- ordered In0.25Ga0.75N in Cm: HSE06 calculated least direct gap 2.21 eV, density 6.39 g/cm³, energy above competing phases 72 meV/atom [experiment: In0.25Ga0.75N (alloy, P63mc): band gap = 2.55 eV (film, 105 nm, 295 K, optical transmission)]
- Ir3Sr2O8 in R-3m: r2SCAN volume 14.1 Å³ per atom
- Cu3YO4 in Pm-3n: r2SCAN largest atomic moment 0.34 μB, magnetisation 0.00 T, size of the spin polarisation at Fermi level 0.00 %, lead of parallel spins over the best other order -13 meV per magnetic atom
- ilmenite-type zinc metatitanate in R-3: r2SCAN density 5.19 g/cm³, energy above competing phases 8 meV/atom, cohesive energy 5.57 eV/atom [experiment: density = 5.12 g/cm³ (298 K)]